{"formula": "La2NiInSb4", "sg": "No. 115", "xc": "DFT (PBE)", "mass density [g/cm³]": 7.361, "mean nearest-neighbour distance [Å]": 3.046, "unit-cell parameter a [Å]": 4.416, "unit-cell edge length c [Å]": 10.85, "⟨d_NN⟩ (In site, 4-fold coordination) [Å]": 2.884}
{"formula": "Zr5C2N3", "sg": "No. 166", "xc": "WC", "electronic DOS in a window of about ±0.2 eV centered on the Fermi energy [states/eV per atom]": 0.239}
{"formula": "Al2NP", "sg": "R-3m", "xc": "DFT (PBE)", "minimum optical phonon frequency ω_min at the Γ point (imaginary modes negative) [cm^-1]": 187.5}
{"formula": "cubic silicon nitride", "xc": "HSE06@PBE", "calculated energy gap [eV]": 4.67, "expt.": "band gap 4.8 eV (cubic spinel, powder, soft X-ray absorption and emission spectroscopy)"}
{"formula": "TiTaMo2", "sg": "No. 44", "case": "+3% biaxial (100) strain at constant perpendicular cell length", "xc": "SevenNet-0 (machine-learned potential)", "elastic strain energy [meV per atom]": 36.67, "half-trace of the in-plane stress tensor (compression negative) [GPa]": 11.11}
{"formula": "HfTiZr2O8", "sg": "No. 121", "case": "biaxial ε_∥ = +2.25%, (001) plane", "xc": "DFT (PBEsol)", "atomic volume [A^3/atom]": 11.2}
{"formula": "GaSc3O6", "sg": "No. 146", "case": "biaxial ε_∥ = -1%, (0001) plane", "xc": "r2SCAN+rVV10", "remark": "doubtful", "hole eff. mass (directional harmonic avg.) [m0]": 2.927}
{"formula": "ZrCr4Nb3N8", "sg": "No. 160", "case": "at p = 10 GPa", "xc": "DFT-LDA", "unit-cell parameter a [Å]": 3.008, "unit-cell edge length c [Å]": 55.74, "mass density [g/cm³]": 7.870, "mean nearest-neighbour distance [Å]": 2.042, "⟨d_NN⟩ (Cr site, 6-fold coordination) [Å]": 2.027}
{"formula": "CsSnIBr2", "sg": "No. 123", "case": "+2% uniaxial deformation along [110], cell otherwise fixed", "xc": "DFT (PBEsol)", "remark": "doubtful: the gap is so narrow that the bands may be inverted", "average electron effective mass [m0]": 0.05}
{"formula": "AlB7P8", "sg": "No. 44", "case": "at p = 1 GPa", "xc": "optB88-vdW", "electronic DOS in a window of about ±0.4 eV centered on the Fermi energy [states/eV per atom]": 0.048}
{"formula": "GaNbS2Se2", "case": "sheet", "xc": "HSE06@PBE", "calculated energy gap [eV]": 0.95}
{"formula": "Mg3CdF8", "sg": "Pmmm", "xc": "HSE06@PBE", "calculated minimum direct band gap [eV]": 7.239}
{"formula": "ordered Zr0.5Ti0.5O2", "sg": "No. 12", "case": "biaxial ε_∥ = -0.5%, (001) plane", "xc": "rigid-ion Morse (force field)", "atomic volume [A^3/atom]": 12.8}
{"formula": "Si2CGe", "sg": "No. 122", "case": "biaxial ε_∥ = -1%, (001) plane", "xc": "GFN1-xTB (tight binding)", "remark": "doubtful", "hole eff. mass (directional harmonic avg.) [m0]": 1.410}
{"formula": "Al3B3N4P2", "sg": "No. 156", "xc": "rVV10", "remark": "doubtful: it includes the strain energy of another functional's geometry", "ΔH_f [eV per atom]": -0.17}
{"formula": "titanium dioxide", "sg": "No. 137", "case": "same cell size and shape as ZrO2", "xc": "RPBE", "calculated minimum direct band gap [eV]": 2.031, "expt.": "unstrained TiO2 (anatase, I41/amd): smallest direct gap 3.5 eV"}
{"formula": "RuO4", "sg": "C2/c", "case": "at 6 GPa", "xc": "rev-vdW-DF2", "hole eff. mass (directional harmonic avg.) [m0]": 1.590}
{"formula": "MgHgZnO3", "sg": "No. 156", "xc": "MACE-MPA-0 (machine-learned potential)", "ΔH_f [eV per atom]": -1.50}
{"formula": "B2 cobalt aluminide", "xc": "r2SCAN meta-GGA", "electronic DOS in a window of about ±0.2 eV centered on the Fermi energy [states/eV per atom]": 0.346}
{"formula": "TiSi2O6", "sg": "No. 21", "xc": "PBE0", "calculated energy gap [eV]": 6.81}
{"formula": "Hf3ZrN4", "sg": "Cmmm", "case": "at 1.5 GPa", "xc": "DFT (PBE)", "atomic volume [A^3/atom]": 11.7}
{"formula": "boron antimonide", "case": "sheet", "xc": "PBEsol0", "calculated minimum direct band gap [eV]": 1.092}
{"formula": "GeSnS3Se", "sg": "No. 156", "xc": "rVV10", "remark": "without LO-TO splitting", "highest phonon wavenumber at q = 0 (without LO–TO splitting) [cm^-1]": 333}
{"formula": "Cd2MgS3", "sg": "No. 156", "case": "biaxial ε_∥ = +3.6%, (0001) plane", "xc": "DFT (PBEsol)", "unit-cell parameter a [Å]": 4.234, "unit-cell edge length c [Å]": 9.663, "mass density [g/cm³]": 3.823, "mean nearest-neighbour distance [Å]": 2.507, "d_min(Cd–first shell) [Å]": 2.538, "longest Cd–neighbour distance in the first coordination sphere [Å]": 2.559}
{"formula": "WNbS3Se", "case": "sheet, -1.5% uniaxial strain in its plane, at right angles to a shortest lattice vector", "xc": "DFT (PBE)", "unit-cell parameter a [Å]": 3.319, "unit-cell edge length b [Å]": 5.651, "mean nearest-neighbour distance [Å]": 2.448, "thickness excluding van der Waals radii [Å]": 3.293, "d_min(Nb–first shell) [Å]": 2.450, "longest Nb–neighbour distance in the first coordination sphere [Å]": 2.594}
{"formula": "Ge2InGaTe5", "sg": "P3m1", "case": "at 2 GPa", "xc": "rVV10", "(V − V_0)/V_0 [%]": -4.826}
{"formula": "Zr2S2SeTe", "sg": "No. 156", "xc": "PBE+D3(BJ)", "remark": "doubtful", "unit-cell edge length c [Å]": 12.14}
{"formula": "tin monosulfide", "sg": "No. 62", "case": "+2% [001] uniaxial strain", "xc": "DFT (PBEsol)", "remark": "doubtful: the k-points may have missed a band edge, or a crossing of bands", "calculated energy gap [eV]": 0.65, "expt.": "unstrained SnS (orthorhombic, Pnma): band gap 1.09 eV (300 K, direct)"}
{"formula": "matlockite (PbFCl)", "sg": "No. 129", "xc": "GW (G0W0@PBE)", "calculated energy gap [eV]": 4.78, "expt.": "band gap 5.2 eV (single crystal, reflection spectroscopy)"}
{"formula": "In2GaAlN4", "sg": "No. 6", "xc": "r2SCAN meta-GGA", "average electron effective mass [m0]": 0.14}
{"formula": "Co5Cu", "sg": "No. 187", "case": "biaxial ε_∥ = +3%, (0001) plane", "xc": "DFT (PBEsol)", "magnetic moment per atom [Bohr magnetons per atom]": 1.35}
{"formula": "CdZnGa4O8", "sg": "No. 12", "case": "+1% biaxial (001) strain at constant perpendicular cell length", "xc": "SevenNet-0 (machine-learned potential)", "elastic strain energy [meV per atom]": 2.759, "half-trace of the in-plane stress tensor (compression negative) [GPa]": 3.821}